DFT results

We ran rigid-ion Morse (force field) on Ba2SnTiO6 [Fm-3m] (+2% biaxial strain in the (001) plane) and found that its lowest optical phonon at the zone centre (negative if imaginary) is 119.0 cm⁻¹.
When NiAs-type BaO [P63/mmc] is calculated with PBEsol, the lattice constant a is 3.746 Å, the lattice constant c is 6.538 Å, the density is 6.410 g/cm³ and the mean distance to the nearest neighbour is 2.711 Å. In the lab, BaO (rock salt, Fm-3m) shows a density of 5.992 g/cm³ (298 K, X-ray density).
We ran GLLB-SC on Mg5HgS6 [P3m1, no. 156] and found that its hole mass (harmonic mean over directions) is 0.605 m_e.
When Na3LiS4 [P-3m1] (+1.2% biaxial strain in the (0001) plane) is calculated with LDA, the mean electron effective mass is 0.71 m_e.
We ran PBE on double perovskite ScPb2SbO6 (-1.5% biaxial strain in the (111) plane) (remark: doubtful: the cells may differ in a second way, such as a distortion that only some of them made, so their differences needn't come from the stated change) and found that its energy relative to the unstrained cell is 3.969 meV/atom and its mean in-plane stress, positive in tension is -4.071 GPa.
When Cd4SSeTe2 [Pm] is calculated with PET-OMat-S (machine-learned potential) (remark: without LO-TO splitting), the highest zone-center phonon frequency is 242 cm-1.
When H2CoO2 [P-3m1] (-1.6% biaxial strain in the (0001) plane) is calculated with rev-vdW-DF2, the spin polarisation near the Fermi level is -99.88 %, the largest spin moment on one atom is 2.608 μB, the energy relative to the unstrained cell is 1.763 meV/atom and the mean in-plane stress, positive in tension is -2.673 GPa.
When zinc-blende AlSb is calculated with PET-MAD-S 1.6 (machine-learned potential), the Vickers hardness (empirical estimate) is 3.969 GPa, the longitudinal speed of sound in a polycrystal is 4.536 km/s, the transverse speed of sound in a polycrystal is 2.509 km/s and the elastic Debye temperature is 269.1 K. In the lab, it shows a Knoop hardness of 4 GPa, a longitudinal speed of sound of 4.91 km/s, a transverse speed of sound of 2.84 km/s and a Debye temperature of 292 K.
We ran PET-OMat-S (machine-learned potential) on MoN [P63/mmc] (-1.5% biaxial strain in the (0001) plane) and found that its volume is 9.9 Å³/atom. In the lab, unstrained MoN (P63mc) shows a volume of 10.01 Å³/atom (diffraction).
We ran revPBE+D3(BJ) on ordered MgSn0.5Ge0.5O3 [R3, no. 146] (at 2 GPa) (remark: doubtful: the cell isn't fully relaxed) and found that its volume is 10.6 Å³/atom.
We ran CHGNet 0.3.0+D3(BJ) (machine-learned potential) on K6Si2O7 [P21/c, no. 14] (+4.5% biaxial strain in the (100) plane) and found that its energy relative to the unstrained cell is 13.91 meV/atom and its mean in-plane stress, positive in tension is 2.813 GPa.
When Nb2Zr2N3 [I4/mmm, no. 139] (+2.4% uniaxial strain along [110]) is calculated with AM05, the volume is 12.7 Å³/atom.
When YbMn2SbBi [P3m1, no. 156] is calculated with MACE-MPA-0 (machine-learned potential) (remark: without LO-TO splitting), the highest zone-center phonon frequency is 158 cm-1.
We ran PET-MAD-S 1.6 (machine-learned potential) on Cs2FBr [P4/mmm] and found that its elastic constant C11 is 45.17 GPa, its elastic constant C12 is 0.55 GPa, its elastic constant C13 is 7.67 GPa, its elastic constant C33 is 56.59 GPa and its elastic constant C44 is -26.20 GPa.
When Mg6ZnO7 [R-3m, no. 166] is calculated with PW91, the computed band gap is 3.37 eV.
We ran PBE on Zr2HfO6 [P-3m1, no. 164] (at 10 GPa) and found that its volume is 10.7 Å³/atom.